Ti₂Fe₂Co₂AlGa (No. 115) by RPA@r2SCAN => E_form -0.48 eV atom⁻¹
ZrFe₂Sb (No. 194) by PBEsol+SOC (remark: not the ground state) => D(E) averaged from about 0.2 eV below to about 0.2 eV above E_F 0.998 states/eV per atom, largest local spin magnetic moment μ_spin 1.605 μ_B, maximum absolute site-resolved orbital moment m_orb 0.043 μ_B
VPtSe₂Te₂ (No. 164), same cell size and shape as TaPtSe₂Te₂ by rVV10 => net magnetization 0.20 μB per atom
Ag₃NbO₄ (No. 121) by DFT-HSE06 => average volume per atom 16.7 Å3/atom
PdSiS₂Se (No. 12) by r2SCAN+rVV10 => hole eff. mass (directional harmonic avg.) 3.441 m0
MgCd₂ZnS₄ (No. 111) by AM05 => single-crystal elastic constant C33 76.80 GPa, single-crystal elastic constant C44 28.56 GPa, ν_H 0.357, isotropic aggregate V_P 4.726 km/s, S-wave velocity of the polycrystalline material 2.227 km/s, elastic Debye temperature θ_D 262.8 K
MnCu3Te4 (P-42m), on the lattice of MnFe3Te4 by DFT-r2SCAN => D(E) averaged from about 0.2 eV below to about 0.2 eV above E_F 0.652 states/eV per atom, spin polarization P close to the Fermi level 22.01 %, largest local spin magnetic moment μ_spin 3.761 μ_B, orbital moment of the most magnetic element 0.064 μ_B
ScAsO₃ (No. 160) by DFT (LDA) => bulk elastic modulus 98 GPa
Cd₄HgSe₅ (No. 82) by Stillinger-Weber (force field) => lowest q = 0 optical phonon frequency ν_opt (minus sign if imaginary) 82.18 cm-1
chalcopyrite MgSiN₂, +1.2% equibiaxial strain in (001) by LAK => m_e* 0.44 m0
Pd₃Hf (No. 221) by BEEF-vdW => D(E) averaged from about 0.2 eV below to about 0.2 eV above E_F 0.396 states/eV per atom, average v_F 2.275 10⁵ m/s, shear modulus (VRH average) 79.18 GPa, E_VRH 205.2 GPa, single-crystal elastic constant C11 252.0 GPa, single-crystal elastic constant C12 125.4 GPa
NbSe₂ (No. 136) by DFT-r2SCAN => average volume per atom 23.5 Å3/atom; vs lab value: NbSe2 (P-6m2): volume 21.56 Å³/atom (diffraction)
HI₃ (No. 11), at 1.5 GPa by HSE06+D3 => calculated min. direct gap 1.404 eV
NaFeH₃ (No. 194), collinear uudd ordering by DFT-HSE06 => net magnetization 0.00 μB per atom
Sc₃Sb₂Te (No. 194) by DFT-PBEsol => average volume per atom 24.6 Å3/atom
K2CuC2O6 (Fdd2), at 9 GPa by AM05 => largest local spin magnetic moment μ_spin 0.531 μ_B
Fe₃In (No. 194) by SevenNet-0 (machine-learned potential) => E_form 0.05 eV atom⁻¹
CaCdNb₄O₁₂ (No. 12), -1% uniaxial strain parallel to [010] by DFT-HSE06 => calculated bandgap 4.86 eV
Ir₂AlInO₈ (No. 2) by DFT-r2SCAN => average volume per atom 10.8 Å3/atom
AuInSn (No. 160) by DFT-r2SCAN => E_form -0.03 eV atom⁻¹
CaMg₂Co (No. 63) by SevenNet-l3i5 (machine-learned potential) => shear modulus (VRH average) 18.11 GPa, E_VRH 46.23 GPa, ν_H 0.276, isotropic aggregate V_P 4.578 km/s, S-wave velocity of the polycrystalline material 2.545 km/s, elastic Debye temperature θ_D 301.5 K
Sc₆CrIr₅ (No. 71), at 3 GPa by DFT-r2SCAN => first-shell Ir bond distance (max.) 2.802 Å, (V − V_0)/V_0 -1.796 %
TiNb₄ (No. 87) by OFR2 => calculated bandgap 0.00 eV
RbInBiH (P3m1) by MACE-MPA-0 (machine-learned potential) => lowest q = 0 optical phonon frequency ν_opt (minus sign if imaginary) 54.03 cm-1